formula  symmetry  case  measured  functional  remark  result
cubic RhRu  Pm-3m  -  -  TPSS  -  net magnetic moment 0.54 μB/atom
rhombohedral chromium silicon telluride  R-3  +2.4% axial strain in the [1-100] direction  unstrained CrSiTe3 (rhombohedral van der Waals layered, R-3): ordered moment = 2.8 μB (single crystal, for Cr, 2 K, isothermal magnetization)  HISS  -  largest spin moment on one atom 3.540 μB
tetragonal Ti2RuZn  P4/mmm  -  -  PBEsol  -  phonon-limited resistivity at 300 K 21.6 μΩ cm
monoclinic SnTiO3  P2_1/m  -  -  r2SCAN  -  formation energy -2.53 eV/atom
hexagonal InGaBP3  P6_3mc  -  -  PET-OMAD-S (machine-learned potential)  -  lowest optical phonon at the zone centre (negative if imaginary) 38.74 cm⁻¹
hexagonal WSSe  P-6m2  strained +3.6% in shear between [1-100] and [0001]  -  r²SCAN+D3(BJ)  -  energy relative to the unstrained cell 1.285 meV/atom; shear stress 0.565 GPa
2H-vanadium diselenide  -  -  -  rVV10  without LO-TO splitting  highest zone-center phonon frequency 319 cm-1
trigonal P2O2S  P-3m1  -  -  vdW-DF-cx  -  formation energy -0.65 eV/atom
orthorhombic gallium monoxide  Immm  -  -  HSE06  -  calculated band gap 3.13 eV
ZrTaMoSi6  P2  -  -  PBEsol  -  density of states within about 0.2 eV of the Fermi level 0.288 states/eV per atom; shear modulus (Hill average) 140.9 GPa; Young's modulus (Hill average) 335.9 GPa; Poisson's ratio (Hill average) 0.192; longitudinal speed of sound in a polycrystal 7.363 km/s; transverse speed of sound in a polycrystal 4.544 km/s
InNbO4  P2/c  -  -  CAM-B3LYP  -  calculated smallest direct gap 8.173 eV
orthorhombic Mn2SiSe4  Cmmm  -  -  PBEsol  -  lowest optical phonon at the zone centre (negative if imaginary) 78.00 cm⁻¹